{"formula": "InAlSn4P2", "sg": "P-6m2", "xc": "DFT (PBEsol)", "theoretical band gap [eV]": 0.0}
{"formula": "SnSiO4", "sg": "P21/c", "xc": "SCAN", "theoretical band gap [eV]": 2.7}
{"formula": "InGa4As5", "sg": "I-4", "xc": "r2SCAN meta-GGA", "theoretical band gap [eV]": 0.7, "experimental value": "Ga0.8In0.2As (alloy, F-43m): band gap 1.13 eV (film, 300 K, direct; epitaxial single crystal on (100) GaAs, n = 1e17-1e18 cm-3, electroreflectance)"}
{"formula": "InGaSe2", "sg": "P-3m1", "case": "isolated sheet, thickness of 2 layers", "xc": "DFT-LDA", "theoretical band gap [eV]": 0.9}
{"formula": "Mo3WS4Se4", "sg": "R3m", "xc": "HSE06 hybrid DFT", "theoretical band gap [eV]": 1.4}
{"formula": "IrCo2Ag (110) surface", "sg": "Pmmm", "case": "4.3 Å thick film", "xc": "DFT (PBEsol)", "theoretical band gap [eV]": 0.0}
{"formula": "Lu2VAsO8", "sg": "I-4m2", "xc": "r2SCANh", "theoretical band gap [eV]": 4.7}
{"formula": "Ba2SeS", "sg": "P4/mmm", "xc": "HSE06@PBE", "theoretical band gap [eV]": 2.9}
{"formula": "Sr2Pb2BiAs2Cl3", "sg": "Cm", "xc": "DFT (PBE)", "remark": "doubtful: the gap is so narrow that the bands may be crossed or inverted", "theoretical band gap [eV]": 0.1}
{"formula": "Sn2GeSe6", "case": "isolated sheet", "xc": "DFT (PBE)", "theoretical band gap [eV]": 0.4}
{"formula": "Sn2PtS3Se3", "sg": "Cm", "case": "sheet, 1 layer", "xc": "r2SCAN+rVV10", "theoretical band gap [eV]": 1.3}
{"formula": "SnPbSTe (010) surface", "sg": "Cm", "case": "8.8 Å thick film", "xc": "HSE06 hybrid DFT", "theoretical band gap [eV]": 1.5}
{"formula": "CuPt-ordered InGaAs2", "sg": "R3m", "case": "(11-20) surface, 10.6 Å film", "xc": "PBEsol+D3", "theoretical band gap [eV]": 0.7, "experimental value": "bulk Ga0.5In0.5As (alloy, F-43m): band gap 0.81 eV"}
{"formula": "α-calcium hydride (010) surface", "case": "5.3 Å thick film", "xc": "PBE0@PBE", "theoretical band gap [eV]": 4.7}
{"formula": "1T-tantalum disulfide", "sg": "P-3m1", "case": "isolated sheet, 1-layer slab", "xc": "DFT-LDA", "theoretical band gap [eV]": 0.0}
{"formula": "1T-hafnium disulfide", "case": "isolated sheet, 1-layer slab", "xc": "GLLB-SC", "theoretical band gap [eV]": 2.5, "experimental value": "bulk HfS2 (1T layered, P-3m1): band gap 2.0 eV"}